Simulation summary

With HISS, we obtain for Ga<sub>4</sub>P<sub>3</sub>N (P6<sub>3</sub>mc) a calculated E<sub>g</sub> of 1.7 eV. Experimentally, unstrained TiSe2 (1T, normal state (1x1x1), P-3m1) has a band gap of 0.08 eV (300 K, ARPES). Calculations on TiSe<sub>2</sub> (titanium diselenide) (P6<sub>3</sub>mc) (+1.6% biaxial strain in the (0001) plane, other dimensions held) with HSE06+D3(BJ) yield a calculated E<sub>g</sub> of 0.0 eV. With DD-r2SCANH, we obtain for ordered Mg<sub>0.5</sub>Cd<sub>0.5</sub>I (P6<sub>3</sub>/mmc) a calculated E<sub>g</sub> of 2.6 eV. With HSE12s, we obtain for KGaC<sub>2</sub>O<sub>6</sub> (R-3) a calculated E<sub>g</sub> of 6.4 eV. Calculations on Mg2BeZnS4 (R3m) (on the lattice of Mg2BeCdS4) with GGA-PBEsol yield a calculated E<sub>g</sub> of 2.5 eV. With HSE06, we obtain for In<sub>3</sub>Ga<sub>4</sub>SbAs<sub>6</sub> (Cm) a calculated E<sub>g</sub> of 0.3 eV. Experimentally, unstrained HfS3 (ZrSe3 type, P21/m) has an optical gap of 2.8 eV (optical absorption). With SOGGA11-X, we obtain for HfS3 (P21/m) (+4.5% uniaxial strain along [010]) a calculated E<sub>g</sub> of 3.9 eV. Calculations on MgLa<sub>2</sub>TiO<sub>6</sub> (C2/m) (-1.2% uniaxial strain along [001]) with HSE06 yield a calculated E<sub>g</sub> of 5.0 eV.